First-principles data

- Ca3Ag (Pm-3m): PBEsol formation enthalpy 0.0 eV/atom
- hcp Re (P6_3/mmc), at 7.5 GPa: r2SCAN basal-plane resistivity due to electron-phonon scattering at room temperature 15.04 micro-ohm cm, phonon-induced electrical resistivity in the c direction at room temperature 10.75 micro-ohm cm, λ 0.761, electron mean free path λ (300 K) 5.361 nm [experiment: Re (P63/mmc) at ambient pressure: electron–phonon coupling constant 0.46 (by McMillan's formula, McMillan formula from Tc and Debye temperature); Re (hcp, P63/mmc) at ambient pressure: resistivity 21.02 μΩ cm (single crystal, in the basal plane, 300 K), resistivity 17.63 μΩ cm (single crystal, along c, 300 K)]
- rock-salt SrS (Fm-3m), +1.5% biaxial strain in the (001) plane: PBEsol isotropic Poisson ratio (VRH) 0.220, vL (polycrystal) 5.007 km s⁻¹, polycrystalline shear wave velocity 3.002 km s⁻¹, Debye temperature from elastic constants 328.5 K
- Al: PBEsol V/N 16 A^3/atom [experiment: volume 16.41 Å³/atom (diffraction)]
- HfSiC2 (P3m1): rSCAN bulk modulus 175 GPa
- Li2CuP (P63/mmc): optB88-vdW V/N 14 A^3/atom [experiment: volume 13.67 Å³/atom (150 K, diffraction)]
- RbO2 (I4/mmm), using the BaO2 cell parameters: PBE+D3 c44 -5.24 GPa
- CuAlO2 (P6_3/mmc), using the CuGaO2 cell parameters: PBE0 calculated minimum direct band gap 4.887 eV
- Au: PBE bulk modulus 140 GPa [experiment: bulk modulus 173.2 GPa (300 K)]
- ZrTaNb2N4 (P4mm): PET-OMat-S (machine-learned potential) lowest optical phonon frequency at Γ (imaginary shown as negative) 64.73 1/cm
- CaPt5 (P6/mmm): PBEsol basal-plane resistivity due to electron-phonon scattering at room temperature 19.42 micro-ohm cm, λ 0.340, electron mean free path λ (300 K) 7.914 nm
- Lu3TiH8 (Pm-3m): PBE V/N 10 A^3/atom
- AgZn2 (I4/mcm): SevenNet-0 (machine-learned potential) V/N 17 A^3/atom
- cubic Laves phase HfZn2: r2SCAN ρ(300 K) 55 micro-ohm cm
- β-LiAl: PET-OMAD-S (machine-learned potential) vL (polycrystal) 7.096 km s⁻¹, polycrystalline shear wave velocity 4.248 km s⁻¹, Debye temperature from elastic constants 558.2 K
- wurtzite HgTe (P6_3mc): PBEsol lowest optical phonon frequency at Γ (imaginary shown as negative) 17.70 1/cm
- alpha-Ti, biaxial ε∥ = +0.8%, (0001) plane: GFN1-xTB (tight binding) energy relative to the unstrained structure 2.069 meV atom⁻¹, mean in-plane stress σ∥ (positive = tensile) 2.077 GPa
- Zr2As2S (P-3m1): WC hole effective mass (harmonic mean over directions) 0.259 m_e
- ZrP2 (P6/mmm): r2SCAN+SOC DOS near EF (about ±0.2 eV) 0.544 states/eV per atom, Fermi-surface average of vF 7.755 10⁵ m/s
- tetra-auricupride (AuCu): r2SCAN (remark: doubtful) Fermi-surface average of vF 10.61 10⁵ m/s
- HfPtSi (F-43m), -1.2% biaxial strain in the (001) plane: PBEsol isotropic Poisson ratio (VRH) 0.326, vL (polycrystal) 4.768 km s⁻¹, polycrystalline shear wave velocity 2.423 km s⁻¹, Debye temperature from elastic constants 307.6 K
- rock-salt ZrN (Fm-3m), -2% biaxial strain in the (001) plane: PBEsol V/N 11 A^3/atom [experiment: unstrained ZrN (Fm-3m): volume 11.99 Å³/atom (diffraction)]
- ordered Sc0.75Al0.25N (I4/mmm), biaxial ε∥ = +1%, (001) plane: PBEsol V/N 11 A^3/atom
- Ga3P2As (P3m1): PET-OMAD-S (machine-learned potential) shear modulus (VRH average) 42.84 GPa, VRH-averaged elastic modulus E 107.6 GPa, c11 138.3 GPa, c12 45.13 GPa, c13 35.91 GPa, c33 149.3 GPa